Calculated properties

crystal	symmetry	system	method	remark	result	observed
BaSrMn₂O₆	P-6m2	in the ferromagnetic phase	HSE06 hybrid DFT	-	largest single-site spin moment (m_max) 2.920 μ_B	-
La₂FeAlO₆	R-3	-1.5% uniaxial strain parallel to [0001]	DFT (PBEsol)	doubtful	largest single-site spin moment (m_max) 2.035 μ_B; total energy per atom referenced to zero strain 48.10 meV atom⁻¹	-
NiPS3	-	sheet	WC	not the ground state	largest single-site spin moment (m_max) 1.103 μ_B	-
BaFe2P2O8	P-1	-	HSEsol	-	largest single-site spin moment (m_max) 3.679 μ_B	BaFe2P2O8 (R-3): ordered moment = 5 μB (for Fe, powder neutron diffraction)
Rb4MnGe2O7	P-1	-	PBE+U	-	largest single-site spin moment (m_max) 4.570 μ_B	-
Co₂InAlO₅	P6₃/mmc	-	r2SCAN meta-GGA	-	largest single-site spin moment (m_max) 2.650 μ_B	-
Ag2TlVO4	Pmn21	-	PBE+U	-	largest single-site spin moment (m_max) 0.000 μ_B	-
Cu₂FeF₄	P4₁22	-	PBE+U	-	largest single-site spin moment (m_max) 3.780 μ_B	-
Ba₃RuMn₂O₉	Cm	-	r2SCAN meta-GGA	-	largest single-site spin moment (m_max) 3.550 μ_B	-
α-manganese(II) telluride	P6₃/mmc	under biaxial strain of +2.4% in the (0001) plane	DFT (PBE)	-	largest single-site spin moment (m_max) 4.026 μ_B; total energy per atom referenced to zero strain 6.110 meV atom⁻¹; average in-plane stress (σxx + σyy)/2 (tensile > 0) 1.760 GPa	unstrained MnTe (NiAs type, P63/mmc): ordered moment = 5 μB (for Mn)
manganese monosulfide	R-3m	under biaxial strain of -3.6% in the (0001) plane, other dimensions fixed	r2SCAN meta-GGA	-	largest single-site spin moment (m_max) 4.178 μ_B	unstrained MnS (α, Fm-3m): ordered moment = 5 μB (for Mn, 4.2 K)
Y2MnFeO6	P-6m2	-	HSE06 hybrid DFT	not the ground state	largest single-site spin moment (m_max) 3.872 μ_B	-
cubic copper(II) chromite	-	under biaxial strain of +1.5% in the (111) plane	DFT (PBE)	-	largest single-site spin moment (m_max) 2.643 μ_B; total energy per atom referenced to zero strain 3.663 meV atom⁻¹; average in-plane stress (σxx + σyy)/2 (tensile > 0) 3.959 GPa	unstrained CuCr2O4 (Fddd): ordered moment = 2.61 μB (for Cr, 2 K, neutron powder diffraction)
NbVO₄	Cmmm	+2.25% [001] uniaxial strain, lateral dimensions fixed	HSE06 hybrid DFT	-	largest single-site spin moment (m_max) 1.853 μ_B	-
CrPSe₄	-	nanosheet, ε_biax = +6% in plane	DFT (PBEsol)	-	largest single-site spin moment (m_max) 2.878 μ_B; total energy per atom referenced to zero strain 45.68 meV atom⁻¹; mean in-plane stress (σxx + σyy)/2 (negative in compression) 2.962 N/m	-
Sr₂HfMnO₆	P4/mmm	under biaxial strain of +1.2% in the (001) plane	RPBE	not the ground state	largest single-site spin moment (m_max) 2.776 μ_B	-
Ti₁₁VO₂₄	Pmm2	-	r2SCAN meta-GGA	-	largest single-site spin moment (m_max) 0.693 μ_B	-
Li₂NiInF₇	Imma	-	r2SCAN meta-GGA	-	largest single-site spin moment (m_max) 1.750 μ_B	-
Sr₃Ni₄Ga₄	I-43m	-	DFT (PBE)	-	largest single-site spin moment (m_max) 0.000 μ_B	-
TiVO₄	Cmmm	-	PBEsol+U	-	largest single-site spin moment (m_max) 0.995 μ_B	-
LaFeS3	R3m	at 6 GPa	LAK	-	largest single-site spin moment (m_max) 3.274 μ_B	-
K₂Na₃NiO₄	Pmn2₁	-	PBE+U	-	largest single-site spin moment (m_max) 2.010 μ_B	-
NaCr₁₁O₁₇	R3m	-	r2SCAN meta-GGA	-	largest single-site spin moment (m_max) 3.500 μ_B	-
LiNi₂Cu₃F₁₂	Cmmm	-	PBE+U	-	largest single-site spin moment (m_max) 1.820 μ_B	-